2H-SnS2 (P-3m1) | HSE06@PBE | computed smallest valence-to-conduction band gap at the same k-point 2.572 eV [expt.: smallest direct gap = 2.88 eV (optical measurement)]